We ran DFT (r2SCAN) on orthorhombic ordered HgS$_{0.75}$Se$_{0.25}$ [Pmn2$_{1}$, orthorhombic] and found that its lowest optical phonon frequency at Γ (imaginary shown as negative) is 17.55 1/cm.
When orthorhombic Ga$_{2}$NSb [Pmc2$_{1}$, orthorhombic] (+1.2% uniaxial strain along [100]) is calculated with DFT (r2SCAN), the near-Fermi-level density of states (DOS, window half-width ≈ 0.2 eV) is 0.160 states/eV per atom, the E$_{strained}$ − E$_{unstrained}$ is 0.820 meV atom⁻¹ and the uniaxial tensile stress (negative in compression) is 1.162 GPa.
When tetragonal AgSc$_{2}$AsSe$_{2}$ [I$\bar{4}$m2, tetragonal] is calculated with optB88-vdW, the hole eff. mass (directional harmonic avg.) is 0.947 m₀.
We ran DFT (r2SCAN) on monoclinic Ca$_{3}$MgPSbI$_{2}$ [Pm, monoclinic] (on the lattice of Ca3MgPAsI2) (remark: doubtful) and found that its average ε$_{∞}$ is 6.133 and its direction-averaged n(0) is 2.477.
When tetragonal LiAgAl$_{2}$Se$_{4}$ [I$\bar{4}$2m, tetragonal] is calculated with SCAN (remark: doubtful), the hole eff. mass (directional harmonic avg.) is 0.946 m₀.
We ran DFT (LDA) on tetragonal Ba$_{2}$Au [I4/mmm, tetragonal] (remark: doubtful: it includes the strain energy of another functional's geometry) and found that its enthalpy of formation is -0.5 eV atom⁻¹.
When chalcopyrite ZnGeAs$_{2}$ (-3% uniaxial strain along [100], other dimensions held) is calculated with GW (G₀W₀@HSE06), the calculated band gap is 1.5 eV. Experimentally, unstrained ZnGeAs2 (I-42d) has a band gap of 1.15 eV.
When monoclinic Ag$_{2}$ZnSiO$_{4}$ [Pc, monoclinic] (+1% uniaxial strain along [001], other dimensions held) is calculated with hybrid DFT (HSE06), the calculated minimum vertical band gap is 2.302 eV, the E$_{strained}$ − E$_{unstrained}$ is 0.603 meV atom⁻¹ and the uniaxial tensile stress (negative in compression) is 1.458 GPa.
When RbLiTeCl6 [P312] is calculated with PBEsol+D3 (remark: doubtful: it relaxed to a cell whose proportions differ from the given one's by over 8%), the m$_{e}$* is 1.06 m₀.
When trigonal ordered Cd$_{0.75}$Hg$_{0.25}$S$_{0.25}$Te$_{0.75}$ [P3m1, trigonal] (-1.5% uniaxial strain along [11-20], other dimensions held) is calculated with DFT-PBEsol, the E$_{strained}$ − E$_{unstrained}$ is 1.335 meV atom⁻¹ and the uniaxial tensile stress (negative in compression) is -0.930 GPa.
We ran DFT (r2SCAN) on RbK4AuP2 [R-3m] and found that its lowest optical phonon frequency at Γ (imaginary shown as negative) is 45.13 1/cm.
When HfTi4VN6 [P4/mmm] is calculated with DFT-PBEsol, the lowest optical phonon frequency at Γ (imaginary shown as negative) is 104.7 1/cm.
We ran DFT (r2SCAN) on tetragonal HfNb$_{2}$Au [P4/mmm, tetragonal] and found that its near-Fermi-level density of states (DOS, window half-width ≈ 0.2 eV) is 0.745 states/eV per atom.
We ran AM05 on tetragonal Y$_{2}$BiO$_{2}$ [I4/mmm, tetragonal] (+3% uniaxial strain along [100]) and found that its calculated band gap is 0.0 eV. As measured, unstrained Y2BiO2 (I4/mmm) has a band gap of 0 eV (a metal, no gap).
We ran rVV10 on monoclinic Ta$_{2}$CdCl$_{6}$ [C2/m, monoclinic] (on the lattice of V2CdCl6) and found that its lowest optical phonon frequency at Γ (imaginary shown as negative) is 35.19 1/cm.
We ran hybrid DFT (HSE06) on tetragonal Cu$_{2}$PS$_{4}$ [I$\bar{4}$2m, tetragonal] (+1.2% biaxial strain in the (001) plane) and found that its near-Fermi-level density of states (DOS, window half-width ≈ 0.2 eV) is 0.555 states/eV per atom, its E$_{strained}$ − E$_{unstrained}$ is 0.786 meV atom⁻¹ and its average in-plane normal stress (+ tensile, − compressive) is 0.596 GPa.
When trigonal Ga$_{3}$Al$_{3}$Te$_{2}$SeS$_{3}$ [P31m, trigonal] is calculated with DFT (LDA), the volume is 24 A^3/atom.
When cubic K$_{2}$SrOsO$_{6}$ [Fm$\bar{3}$m, cubic] is calculated with DFT-PBEsol, the VRH shear modulus G is 32.82 GPa, the Hill-averaged Young's modulus is 86.63 GPa, the single-crystal elastic constant C11 is 182.9 GPa, the single-crystal elastic constant C12 is 28.84 GPa, the single-crystal elastic constant C44 is 16.96 GPa and the Poisson's ratio (Hill) is 0.320.
When hexagonal CuTiSn [P6$_{3}$mc, hexagonal] is calculated with PET-OMAD-S (machine-learned potential), the lowest optical phonon frequency at Γ (imaginary shown as negative) is 90.31 1/cm.
When cubic La$_{3}$InS [Pm$\bar{3}$m, cubic] is calculated with PET-OMat-S (machine-learned potential) (remark: without LO-TO splitting), the highest-frequency Γ mode without LO–TO splitting is 346 1/cm.
We ran DFT (r2SCAN) on cubic Tl$_{3}$VSe$_{4}$ [I$\bar{4}$3m, cubic] and found that its enthalpy of formation is -0.7 eV atom⁻¹.
When tetragonal NaLiCdTiO$_{4}$ [I$\bar{4}$, tetragonal] (+3% biaxial strain in the (001) plane, other dimensions held) is calculated with DFT (r2SCAN), the calculated minimum vertical band gap is 3.997 eV.
When tetragonal Y$_{2}$IrAuC [P4/mmm, tetragonal] is calculated with DFT-PBEsol, the near-Fermi-level density of states (DOS, window half-width ≈ 0.2 eV) is 0.318 states/eV per atom, the VRH shear modulus G is 62.69 GPa, the Hill-averaged Young's modulus is 162.6 GPa, the single-crystal elastic constant C11 is 222.2 GPa, the single-crystal elastic constant C12 is 45.24 GPa and the single-crystal elastic constant C13 is 68.27 GPa.
When trigonal GaB$_{2}$Sb$_{3}$ [P3m1, trigonal] is calculated with DFT (r2SCAN) (remark: without LO-TO splitting), the highest-frequency Γ mode without LO–TO splitting is 580 1/cm.
When monoclinic Au$_{2}$MgSiO$_{4}$ [C2/m, monoclinic] is calculated with TM, the calculated minimum vertical band gap is 0.611 eV.
We ran DFT (LDA) on orthorhombic CoPS [Pmn2$_{1}$, orthorhombic] (+1% uniaxial strain along [100]) and found that its calculated minimum vertical band gap is 0.991 eV.
When orthorhombic ordered Sn$_{0.125}$Ge$_{0.125}$Si$_{0.75}$ [Pmm2, orthorhombic] (+4.5% shear strain between [010] and [001]) is calculated with DFT-PBEsol, the lowest optical phonon frequency at Γ (imaginary shown as negative) is 67.98 1/cm.
When ZnMoO4 [I41/a] is calculated with B1WC, the volume is 11 A^3/atom. Experimentally, ZnMoO4 (P-1) has a volume of 14.27 Å³/atom (diffraction).
When Zr2Cu2GeSiSb2 [P-4m2] (on the lattice of Zr2Cu2GeSiAs2) is calculated with DFT (LDA), the near-Fermi-level density of states (DOS, window half-width ≈ 0.2 eV) is 0.222 states/eV per atom.
We ran DFT (r2SCAN) on A15 Zr$_{3}$Au and found that its ρ is 9.353 g/cm3, its mean nearest-neighbour distance is 2.835 Å, its lattice parameter along the a axis is 5.508 Å and its ⟨d⟩ from the Zr site to its 14 NNs is 3.201 Å. As measured, it has a = 5.482 Å (A15).
We ran PET-OMat-S (machine-learned potential) on tetragonal BeLi$_{2}$SnS$_{4}$ [I$\bar{4}$, tetragonal] (remark: without LO-TO splitting) and found that its highest-frequency Γ mode without LO–TO splitting is 502 1/cm.
When cubic NiSb$_{2}$ [Fm$\bar{3}$m, cubic] is calculated with optB88-vdW, the B$_{0}$ is 84 GPa.